CdSiNCl in P3m1 by DFT-LDA => formation energy -0.23 eV/atom
Na2Bi2S3Te in Cm by DFT (PBE) => hole mass (harmonic mean over directions) 0.726 m_e
ordered Ge0.5Si0.5O2 in C2 by DFT (PBEsol) => volume 15.8 Å³/atom
Sn2CGe in P-4m2 by rev-vdW-DF2 => density of states at the Fermi level 0.154 states/eV per atom, mean Fermi velocity 3.713 10⁵ m/s
wurtzite cadmium(II) sulfide in P63mc, +2.4% equibiaxial strain in (11-20) by DFT (PBEsol) => hole mass (harmonic mean over directions) 0.304 m_e, energy relative to the unstrained cell 6.894 meV/atom, mean in-plane stress, positive in tension 2.025 GPa; vs measured: unstrained CdS (P63mc): hole mass 0.8 m_e (300 K)
antifluorite dimagnesium stannide in Fm-3m by DFT (PBEsol) => density of states within about 0.2 eV of the Fermi level 0.083 states/eV per atom, shear modulus (Hill average) 28.30 GPa, Young's modulus (Hill average) 69.88 GPa, elastic constant C11 76.29 GPa, elastic constant C12 27.69 GPa, elastic constant C44 31.34 GPa; vs measured: shear modulus 34.2 GPa (single crystal, isotropic average of measured single-crystal elastic constants), C11 82 GPa, C12 20.8 GPa, C44 36.6 GPa
CdGa2SnO6 in P-6m2, at 9 GPa by DFT-LDA => volume 11.6 Å³/atom
Li4Mn3CoO8 in P2 by PBE+U => net magnetic moment 0.25 μB/atom